Computed values

1. Mg1 N2 Ti1 in R3̄m, rhombohedral: G0W0 with the Wannier-Mott model (from r2SCAN) (remark: estimated for the indirect exciton, with the direct one at 2.52 eV, and with the binding by the Wannier-Mott model) calculated optical gap by G0W0 and the Bethe-Salpeter equation 1.33 eV
2. Ge1 O6 Si2 in C2/c, monoclinic: G0W0 with the Bethe-Salpeter equation (from r2SCAN) (remark: estimated for the indirect exciton, with the direct one at 7.47 eV) calculated optical gap by G0W0 and the Bethe-Salpeter equation 7.23 eV
3. Br1 Ho1 Se1 in Pmmn, orthorhombic: G0W0 with the Bethe-Salpeter equation (from r2SCAN) (remark: 4f levels left out) calculated optical gap by G0W0 and the Bethe-Salpeter equation 3.76 eV, energy of the lowest direct exciton by G0W0 and the Bethe-Salpeter equation 3.76 eV, calculated binding energy of the exciton that the optical gap counts 0.31 eV
4. Mg2C in Fm-3m: G0W0 with the Wannier-Mott model (from r2SCAN) (remark: estimated for the indirect exciton, with the direct one at 2.46 eV, and with the binding by the Wannier-Mott model) calculated optical gap by G0W0 and the Bethe-Salpeter equation 1.61 eV
5. Sr24SnGe7O40 in Imm2: G0W0 with the Bethe-Salpeter equation (from r2SCAN) calculated optical gap by G0W0 and the Bethe-Salpeter equation 4.43 eV, calculated binding energy of the exciton that the optical gap counts 0.56 eV
6. Ge2 Hf1 O6 in C2/c, monoclinic: G0W0 with the Bethe-Salpeter equation (from r2SCAN) calculated optical gap by G0W0 and the Bethe-Salpeter equation 6.14 eV, energy of the lowest direct exciton by G0W0 and the Bethe-Salpeter equation 6.17 eV, calculated binding energy of the exciton that the optical gap counts 0.81 eV
7. Cd1 O5 Sr4 in I4/m, tetragonal: G0W0 with the Bethe-Salpeter equation (from r2SCAN) (remark: estimated for the indirect exciton, with the direct one at 3.98 eV) calculated optical gap by G0W0 and the Bethe-Salpeter equation 3.75 eV
8. ilmenite-type MgSnO₃: G0W0 with the Bethe-Salpeter equation (from r2SCAN) (remark: estimated for the indirect exciton, with the direct one at 5.30 eV) calculated optical gap by G0W0 and the Bethe-Salpeter equation 5.07 eV [experiment: MgSnO3 (phase not stated): optical gap 3.38 eV (film, direct allowed, spray-deposited from 1:1 Mg:Sn solution, annealed at 500 C, Tauc plot)]
9. Ba3 O4 Sr1 in Pm3̄m, cubic: G0W0 with the Bethe-Salpeter equation (from r2SCAN) calculated optical gap by G0W0 and the Bethe-Salpeter equation 3.65 eV, energy of the lowest direct exciton by G0W0 and the Bethe-Salpeter equation 3.65 eV, calculated binding energy of the exciton that the optical gap counts 0.40 eV
10. C3 In2 N6 in R3̄c, rhombohedral: G0W0 with the Bethe-Salpeter equation (from r2SCAN) calculated optical gap by G0W0 and the Bethe-Salpeter equation 3.69 eV, energy of the lowest direct exciton by G0W0 and the Bethe-Salpeter equation 3.69 eV, calculated binding energy of the exciton that the optical gap counts 0.57 eV
11. La2 O4 Zn1 in Pnma, orthorhombic: G0W0 with the Bethe-Salpeter equation (from r2SCAN) calculated optical gap by G0W0 and the Bethe-Salpeter equation 4.33 eV, energy of the lowest direct exciton by G0W0 and the Bethe-Salpeter equation 4.39 eV, calculated binding energy of the exciton that the optical gap counts 0.46 eV
12. BaHf(BO3)2 in R-3c: G0W0 with the Bethe-Salpeter equation (from r2SCAN) calculated optical gap by G0W0 and the Bethe-Salpeter equation 6.71 eV, energy of the lowest direct exciton by G0W0 and the Bethe-Salpeter equation 6.71 eV, calculated binding energy of the exciton that the optical gap counts 1.04 eV
13. Ba5 O6 Sr1 in C2/m, monoclinic: G0W0 with the Bethe-Salpeter equation (from r2SCAN) calculated optical gap by G0W0 and the Bethe-Salpeter equation 3.63 eV, energy of the lowest direct exciton by G0W0 and the Bethe-Salpeter equation 3.63 eV, calculated binding energy of the exciton that the optical gap counts 0.38 eV
14. Ca2 Ge3 O8 in C2/m, monoclinic: G0W0 with the Bethe-Salpeter equation (from r2SCAN) (remark: estimated for the indirect exciton, with the direct one at 5.76 eV) calculated optical gap by G0W0 and the Bethe-Salpeter equation 5.42 eV
15. AgAlTe2 in I-42d: G0W0 with the Wannier-Mott model (from r2SCAN) (remark: with the binding by the Wannier-Mott model) calculated optical gap by G0W0 and the Bethe-Salpeter equation 2.28 eV, energy of the lowest direct exciton by G0W0 and the Bethe-Salpeter equation 2.28 eV [experiment: band gap 2.35 eV]
16. Hf1 O4 Sn1 in P2/c, monoclinic: G0W0 with the Bethe-Salpeter equation (from r2SCAN) calculated optical gap by G0W0 and the Bethe-Salpeter equation 5.28 eV, energy of the lowest direct exciton by G0W0 and the Bethe-Salpeter equation 5.34 eV, calculated binding energy of the exciton that the optical gap counts 0.38 eV
17. MgHfO3 in R-3: G0W0 with the Bethe-Salpeter equation (from r2SCAN) calculated optical gap by G0W0 and the Bethe-Salpeter equation 6.66 eV, energy of the lowest direct exciton by G0W0 and the Bethe-Salpeter equation 6.66 eV, calculated binding energy of the exciton that the optical gap counts 0.96 eV
18. Ge1 O5 Sr3 in I4cm, tetragonal: G0W0 with the Bethe-Salpeter equation (from r2SCAN) calculated optical gap by G0W0 and the Bethe-Salpeter equation 5.02 eV, energy of the lowest direct exciton by G0W0 and the Bethe-Salpeter equation 5.03 eV, calculated binding energy of the exciton that the optical gap counts 0.37 eV
19. wurtzite-derived Zn₃MoN₄: G0W0 with the Bethe-Salpeter equation (from r2SCAN) (remark: estimated for the indirect exciton, with the direct one at 3.28 eV) calculated optical gap by G0W0 and the Bethe-Salpeter equation 3.04 eV
20. calcite-type InBO₃: G0W0 with the Bethe-Salpeter equation (from r2SCAN) (remark: estimated for the indirect exciton, with the direct one at 5.70 eV) calculated optical gap by G0W0 and the Bethe-Salpeter equation 5.22 eV [experiment: band gap 5.3 eV (calcite type, powder)]
21. Ga1 Nb1 O4 in C2/m, monoclinic: G0W0 with the Bethe-Salpeter equation (from r2SCAN) (remark: estimated for the indirect exciton, with the direct one at 4.81 eV) calculated optical gap by G0W0 and the Bethe-Salpeter equation 4.59 eV
22. O12 W1 Y6 in R3̄, rhombohedral: G0W0 with the Bethe-Salpeter equation (from r2SCAN) calculated optical gap by G0W0 and the Bethe-Salpeter equation 3.99 eV, energy of the lowest direct exciton by G0W0 and the Bethe-Salpeter equation 4.05 eV, calculated binding energy of the exciton that the optical gap counts 1.21 eV
23. Ba3 Mo2 O9 in R3̄c, rhombohedral: G0W0 with the Bethe-Salpeter equation (from r2SCAN) calculated optical gap by G0W0 and the Bethe-Salpeter equation 3.50 eV, energy of the lowest direct exciton by G0W0 and the Bethe-Salpeter equation 3.55 eV, calculated binding energy of the exciton that the optical gap counts 1.28 eV
24. Li5 O5 Ta1 in C2/m, monoclinic: G0W0 with the Bethe-Salpeter equation (from r2SCAN) (remark: estimated for the indirect exciton, with the direct one at 5.41 eV) calculated optical gap by G0W0 and the Bethe-Salpeter equation 5.19 eV
25. Ba2 F1 N1 in R3̄m, rhombohedral: G0W0 with the Bethe-Salpeter equation (from r2SCAN) calculated optical gap by G0W0 and the Bethe-Salpeter equation 1.81 eV, energy of the lowest direct exciton by G0W0 and the Bethe-Salpeter equation 1.81 eV, calculated binding energy of the exciton that the optical gap counts 0.34 eV